Calculated properties

With LDA, we obtain for Zn2InHgAl2 (P4mm) (remark: doubtful) a DOS within ~0.4 eV of EF of 0.330 states/eV per atom.
With r²SCAN, we obtain for V₂Pd₅Pt (#139) (remark: not the ground state) a ΔEf of -0.32 eV per atom.
With HSE06, we obtain for CdPbSSe (P-6m2) a lowest optical-branch frequency at the BZ center (negative for an imaginary mode) of 26.07 1/cm.
Calculations on TlOCl (#59) with rev-vdW-DF2 yield a lowest optical-branch frequency at the BZ center (negative for an imaginary mode) of 51.37 1/cm, a Tr(κL)/3 at 300 K of 3.099 W m-1 K-1 and a mean κ_lat of the monoisotopic crystal at T = 300 K of 3.111 W m-1 K-1.
With r2SCAN+D4, we obtain for Cd₂MgS₂Te (#156) a theoretical band gap of 0.62 eV.
Calculations on Bi₂Sb₂S₃Te₃ (#166) with LDA (remark: without LO-TO splitting) yield a highest-frequency Γ mode without LO–TO splitting of 238 1/cm.
Calculations on cubic ZnS with r²SCAN yield a mean atomic volume of 19.6 Å³ per atom. In experiments on it, the volume is 19.78 Å³/atom (diffraction).
Calculations on LaYO₄ (#1) with r2SCAN0 (remark: doubtful: it includes the strain energy of another functional's geometry) yield a LaO₂–YO₂ mixing energy (Amm2 endmembers as reference) of 14.30 meV per atom.
Calculations on VCo₃Se₄ (#215) with r²SCAN yield a ΔEf of -0.31 eV per atom.
Calculations on Sr₂Ni₃P₄ (#115) with PBEsol (remark: without LO-TO splitting) yield a highest-frequency Γ mode without LO–TO splitting of 329 1/cm.
With MACE-MPA-0 (machine-learned potential), we obtain for HfZr₃Mo₄N₄ (#107) a lowest optical-branch frequency at the BZ center (negative for an imaginary mode) of 112.9 1/cm.
With PET-OMAD-S (machine-learned potential), we obtain for ZrTiWSi₆ (#3) a G_Hill of 109.7 GPa, a Young's modulus (Voigt–Reuss–Hill average) of 266.6 GPa, a νH of 0.215, a longitudinal sound speed in the polycrystalline material of 6.920 km s⁻¹, a transverse sound velocity vt of the polycrystalline aggregate of 4.167 km s⁻¹ and a Debye temperature derived from elastic moduli of 564.5 K.
Calculations on Sc₃Se₂S₂ (#12) (under biaxial strain of +3% in the (001) plane, other dimensions fixed) with PBEsol yield a lowest optical-branch frequency at the BZ center (negative for an imaginary mode) of 98.35 1/cm.
With r²SCAN, we obtain for NbAgAu (#194) a mean atomic volume of 17.1 Å³ per atom.
Calculations on CsAgSe (#129) with SG4 (remark: doubtful) yield a direction-averaged optical dielectric constant of 6.900 and a long-wavelength index of refraction (isotropic average) of 2.627.
With HSEsol, we obtain for K₂ScSbTe₃S (#6) a theoretical band gap of 1.88 eV.